* AgAlS₂ (space group #156), ε_[11̄00] = +2%, uniaxial: PBE+D3(BJ) CBM effective mass 0.19 m_e
* ZrCo6Ge6 (space group P6/mmm): GGA-PBE density 8.451 g/cm^3, average nearest-neighbor distance 2.458 angstrom, cell length a 5.068 angstrom, lattice constant c 7.779 angstrom, mean distance d_avg of the 20 nearest atoms from the Zr site 3.058 angstrom; vs experiment: density = 8.45 g/cm³, a = 5.061, c = 7.808 Å (diffraction)
* galena (PbS), ε_[110] = +4.5%, uniaxial: PET-OMAD-S (machine-learned potential) cell volume per atom 26 Å³/atom; vs experiment: unstrained PbS (Fm-3m): volume = 26.15 Å³/atom (diffraction)
* SrFe₂SnO₆ (space group #123): PET-OMat-S (machine-learned potential) arithmetic mean of the Voigt and Reuss shear moduli 68.82 GPa, VRH Young's modulus 177.5 GPa, C11 206.9 GPa, C12 106.4 GPa, C13 103.6 GPa, C33 225.9 GPa
* CuGaW₂O₈ (space group #15), biaxially strained by -2% in the (100) plane: r²SCAN maximum distance from W to its first-shell neighbors 2.169 angstrom, (100) out-of-plane strain 2.061 %
* Ta₂WCo₉ (space group #160), ε_[112̄0] = +0.75%, uniaxial: GGA-PBEsol cell length a 5.069 angstrom, lattice constant c 18.39 angstrom, density 13.03 g/cm^3, average nearest-neighbor distance 2.451 angstrom, minimum first-shell coordination distance d_min of W 2.501 angstrom, maximum distance from W to its first-shell neighbors 2.556 angstrom
* TiWIr₂ (space group #123): MACE-MPA-0 (machine-learned potential) lowest zone-center optical phonon frequency (negative if imaginary) 68.84 cm^-1
* FeCoPdNi (space group #47), ε_[010] = +1.5%, uniaxial: GGA-PBEsol maximum distance from Pd to its first-shell neighbors 2.588 angstrom, mean lateral strain ε_lat -0.556 %